With HSE06@PBE, we obtain for 2H-PbI2 ((0001)-plane biaxial strain: -2.4%) a computed Eg (direct) of 2.817 eV. In experiments on unstrained PbI2 (hexagonal, P-3m1), the band gap is 2.3 eV (300 K, direct).

With HSE06, we obtain for B1 AlN a computed Eg (direct) of 7.203 eV. As measured, AlN (F-43m) has a smallest direct gap of 5.93 eV (film, spectroscopic ellipsometry).

Calculations on AgNa4F3Br2 (space group Immm) with r2SCAN yield a computed Eg (direct) of 2.177 eV.

Calculations on NbLaO4 (space group P-4m2) (at the lattice parameters of LuNbO4) with B3LYP yield a computed Eg (direct) of 3.120 eV. As measured, unstrained NbLaO4 (monoclinic fergusonite, C2/c) has a band gap of 4.35 eV (powder, UV-vis diffuse reflectance).

Calculations on a sheet of In3Se2S with PBE0@PBE yield a computed Eg (direct) of 3.054 eV.

Calculations on alpha-quartz SiO2 (space group P3221) (+1% (0001) biaxial strain, out-of-plane dimension fixed) with LDA yield a computed Eg (direct) of 5.996 eV. Experimentally, unstrained SiO2 (P42/mnm) has an optical gap of 8.75 eV (single crystal, 290 K, optical absorption threshold).

Calculations on ordered Sc0.5In0.5N (space group R-3m) (-4.5% uniaxial deformation along [0001]) with HSE03 yield a computed Eg (direct) of 3.604 eV.

With HSE06, we obtain for PbGe4SiN8 (space group C2/m) a computed Eg (direct) of 1.638 eV.